DFT results

According to r²SCAN, Mo6Tl5Te8 [Pm] has a density of 7.29 g/cm3, an E_compound − E_competing phases of 30 meV atom⁻¹, a crystal binding energy relative to isolated atoms of 3.60 eV atom⁻¹ and a total DOS at the Fermi energy of 0.21 per eV per atom.

According to r2SCAN+rVV10, V4MgS5 [P-1] has a net magnetization of 0.0 Bohr magnetons per atom.

At the PBEsol+DMFT at 600 K with a fixed double counting, paramagnetic level, Cu2Ni7Ca3 [R-3m] (double counting: fixed, kelvin: 600) shows a paramagnetic DMFT band gap of 0.0 eV, a DMFT mass enhancement 1/Z of 1.7, a Sommerfeld coefficient γ per formula unit from DMFT of 41.7 mJ/(mol K²), a DMFT long-time local moment along one axis in the paramagnetic state, maximum over sites of 0.1 μ_B and a largest unscreened (instantaneous) local moment along one axis within DMFT of 0.96 μ_B.

At the r²SCAN level, VReMn [I4mm] shows a net magnetization of 0.0 Bohr magnetons per atom.

According to r2SCAN+U, Cr3FeMn4F20 [P-1] has a formation energy of -2.9 eV atom⁻¹.

At the r2SCAN+U level, RuFeLaO6 [P2_1/m] shows a maximum local moment m_max of 3.81 μ_B, a μ_0M_s of 0.00 T, a Fermi-level spin polarization magnitude of 0.0 % and an energetic preference for ferromagnetism over the lowest-lying alternative ordering of -6.5 meV per magnetic atom.

At the r²SCAN level, Eu2SrBN3 [P4/mmm] shows a modulus of rigidity (G) of 38 GPa and an elastic modulus of 98 GPa.

At the r2SCAN+rVV10 level, InYTe2 [R-3m] shows a weight loss as tellurium in the first decomposition step of 13.9 %.

At the r²SCAN level, NiAs-type SnIr shows a net magnetization of 0.0 Bohr magnetons per atom.

According to HSE, CaS2O6 [R-3] has a theoretical minimum direct band gap of 7.07 eV.

According to r2SCAN+rVV10, 6H-PbI2 has a mean atomic volume of 42 Å³/atom. When PbI2 (P3m1) is measured, the volume is 41.84 Å³/atom (diffraction).

At the r²SCAN level, NiPd3Zn [Cmmm] shows a mean atomic volume of 14 Å³/atom.

According to r²SCAN, La5S8I15 [P1] has a formation energy of -1.2 eV atom⁻¹.

According to r2SCAN+rVV10, MnOHCl [P6_3mc] has a density of 3.37 g/cm3, an E_compound − E_competing phases of 8 meV atom⁻¹ and a crystal binding energy relative to isolated atoms of 4.05 eV atom⁻¹.

At the r2SCAN+rVV10 level, TaF3 [P6_3/mmc] (no spin) shows a formation energy of -2.3 eV atom⁻¹.

According to r²SCAN, RhMn2Li3P3 [P4/nmm] has a maximum local moment m_max of 3.81 μ_B, a μ_0M_s of 0.00 T, a Fermi-level spin polarization magnitude of 0.0 % and an energetic preference for ferromagnetism over the lowest-lying alternative ordering of -533 meV per magnetic atom.

At the r2SCAN+U level, V2LaSrO6 [P1] shows a maximum local moment m_max of 1.34 μ_B, a μ_0M_s of 0.00 T and an energetic preference for ferromagnetism over the lowest-lying alternative ordering of -5.8 meV per magnetic atom.

At the r2SCAN+U level, AlCoNaF6 [R3] shows a density of 3.48 g/cm3 and an E_compound − E_competing phases of 31 meV atom⁻¹.

At the GGA-PBE level, FeSbS [P2_1/c] shows an incompressibility of 107 GPa.

At the HSEsol level, monoclinic K2TeBr6 [P21/c] shows a theoretical minimum direct band gap of 3.10 eV, a theoretical band gap with SOC of 2.69 eV, a density of 3.72 g/cm3 and an E_compound − E_competing phases of -43 meV atom⁻¹. When K2TeBr6 (P21/c) is measured, the optical gap is 2.17 eV (optical).

At the r²SCAN level, AgCs5Te2Se [Cccm] shows a mean atomic volume of 53 Å³/atom.

According to r2SCAN+U, CrY2O5 [Pnma] has an E_compound − E_competing phases of 17 meV atom⁻¹.

According to r²SCAN, BeCo3TaB [P6/mmm] has a density of 10.36 g/cm3, an E_compound − E_competing phases of 136 meV atom⁻¹, a crystal binding energy relative to isolated atoms of 5.58 eV atom⁻¹ and a total DOS at the Fermi energy of 0.52 per eV per atom.

According to r²SCAN, SrSb [P-6m2] has a density of 4.62 g/cm3, an E_compound − E_competing phases of 12 meV atom⁻¹, a crystal binding energy relative to isolated atoms of 3.33 eV atom⁻¹ and a total DOS at the Fermi energy of 0.06 per eV per atom.